When WMoSe4 in P-6m2 is calculated with DFT (PBEsol), the computed band gap is 0.7 eV. Experiment gives Mo0.5W0.5Se2 (monolayer, P63/mmc) an optical gap of 1.57 eV (monolayer, 300 K, photoluminescence).